DFT results

Within DFT (PBEsol), CsCl-type CoSi is found to have a density of states within about 0.2 eV of the Fermi level of 0.905 states/eV per atom, a mean Fermi velocity of 2.591 10⁵ m/s, a spin polarisation near the Fermi level of -51.60 %, a largest spin moment on one atom of 0.437 μB and an energy relative to the P213 structure of 204.2 meV/atom.
Al<sub>3</sub>InO<sub>6</sub> (space group R3, No. 146) was studied in r2SCAN meta-GGA, where its elastic constant C13 equals 113.8 GPa, its elastic constant C33 equals 382.3 GPa, its elastic constant C44 equals 110.5 GPa, its Poisson's ratio (Hill average) equals 0.268, its longitudinal speed of sound in a polycrystal equals 8.716 km/s and its transverse speed of sound in a polycrystal equals 4.909 km/s.
A sheet of As2Te3 was studied in WC, where its mean electron effective mass equals 0.11 electron masses.
Ru<sub>7</sub>Nb<sub>5</sub>AlTi (space group Amm2, No. 38) (+2% strain applied along the [010] axis) was studied in PET-OMAD-S (machine-learned potential), where its volume equals 15.1 Å³ per atom.
hexagonal CdS was studied in DFT (PBE), where its lowest optical phonon at the zone centre (negative if imaginary) equals 43.41 cm⁻¹.
Ge3Si3N8 (space group Pm) was studied in rev-vdW-DF2, where its mean electron effective mass equals 0.37 electron masses.
Within DFT (PBEsol), SrAuSi3 (space group I4mm) (+0.75% biaxial strain in the (001) plane) is found to have a lowest optical phonon at the zone centre (negative if imaginary) of 102.5 cm⁻¹.
CuNiMn<sub>2</sub>Sb<sub>2</sub> (space group R3m, No. 160) was studied in SCAN (remark: doubtful: it includes the strain energy of another functional's geometry), where its formation energy equals -0.27 eV per atom.
Within PET-OMat-S (machine-learned potential), Hf2ZrMoO8 (space group P2) is found to have a bulk modulus of 166 GPa.
wurtzite BeO (space group P63mc) was studied in DFT-LDA, where its calculated band gap equals 7.32 eV. In the lab, BeO (P63mc) shows a band gap of 10.6 eV (wurtzite).
Within SevenNet-0 (machine-learned potential), Au<sub>3</sub>Ni<sub>5</sub> (space group I4/mmm, No. 139) ((110) in-plane biaxial strain of -3%) is found to have an energy relative to the unstrained cell of 13.06 meV/atom and a mean in-plane stress, positive in tension of -5.460 GPa.
fcc Ir (space group Fm-3m) was studied in DFT (PBE), where its volume equals 14.5 Å³ per atom. Experimentally, Ir (Fm-3m) has a volume of 14.15 Å³/atom (diffraction).
Mo<sub>3</sub>WSe<sub>4</sub>Te<sub>4</sub> (space group P-6m2, No. 187) ((0001) in-plane biaxial strain of -1%) was studied in rev-vdW-DF2, where its strain normal to the (0001) plane equals 0.468 %.
AgLi3H8N4 (space group I-4) was studied in DFT (PBEsol), where its mean electron effective mass equals 0.52 electron masses.
Within DFT-LDA, SnZrHf<sub>2</sub>S<sub>8</sub> (space group P-42m, No. 111) (at 5 gigapascals) (remark: doubtful) is found to have a hole mass (harmonic mean over directions) of 0.699 m_e.
perovskite AlSc<sub>3</sub>N (at the lattice parameters of Sc<sub>3</sub>InN) was studied in MACE-MPA-0 (machine-learned potential), where its longitudinal speed of sound in a polycrystal equals 7.500 km/s, its transverse speed of sound in a polycrystal equals 4.717 km/s and its elastic Debye temperature equals 590.6 K.
Se (space group P3<sub>1</sub>21, No. 152) was studied in PBE+D3(BJ), where its lattice constant a equals 4.057 Å, its lattice constant c equals 5.131 Å, its density equals 5.378 g/cm³, its mean distance to the nearest neighbour equals 2.442 Å, its shortest distance from Se to its first shell of neighbours equals 2.442 Å and its longest distance from Se to its first shell of neighbours equals 2.442 Å. In the lab, it shows a = 4.366, c = 4.954 Å (γ, A8, 298 K) and a density of 4810 kg/m³ (grey).
InSn (space group Imma, No. 74) was studied in DFT (PBE) (remark: doubtful: it includes the strain energy of another functional's geometry), where its energy relative to the C2/m order equals 4.590 meV/atom.
Cd2PI (space group R3m) was studied in PET-OMat-S+D3(BJ) (machine-learned potential), where its lowest optical phonon at the zone centre (negative if imaginary) equals 38.26 cm⁻¹.
MoReS4 (space group P-3m1) was studied in PBE+D3(BJ), where its volume equals 17.0 Å³ per atom.
Within DFT (PBEsol), Al<sub>4</sub>PAs<sub>3</sub> (space group Pmm2, No. 25) ((001) in-plane biaxial strain of +3%) (remark: doubtful) is found to have a static dielectric constant of 11.7.
GeSi<sub>3</sub> (space group P2/m, No. 10) (-2.4% biaxial strain parallel to (100), zero out-of-plane strain) was studied in GFN1-xTB (tight binding) (remark: without LO-TO splitting), where its highest zone-center phonon frequency equals 479 cm⁻¹. In the lab, Si0.75Ge0.25 (diamond-type random alloy, Fd-3m) shows a highest zone-centre phonon of 502 cm⁻¹ (film, 300 K, Raman scattering).
Within PET-OMat-S (machine-learned potential), Ni<sub>3</sub>Pt<sub>4</sub>Pd (space group P4mm, No. 99) (remark: without LO-TO splitting) is found to have a highest zone-center phonon frequency of 239 cm⁻¹.
W2MoReSe8 (space group P3m1) was studied in PBE+D3(BJ), where its lattice constant a equals 3.270 Å, its lattice constant c equals 25.39 Å, its density equals 9.051 g/cm³, its mean distance to the nearest neighbour equals 2.529 Å, its shortest distance from Re to its first shell of neighbours equals 2.521 Å and its longest distance from Re to its first shell of neighbours equals 2.526 Å.